gamma-TiAl in P4/mmm, no. 123 | PBE | formation energy: -0.41 eV/atom; vs lab value: formation enthalpy -72.7 kJ/mol
cadmium mercury selenide (Cd4HgSe5) in Imm2, no. 44 | r²SCAN | formation energy: -0.66 eV/atom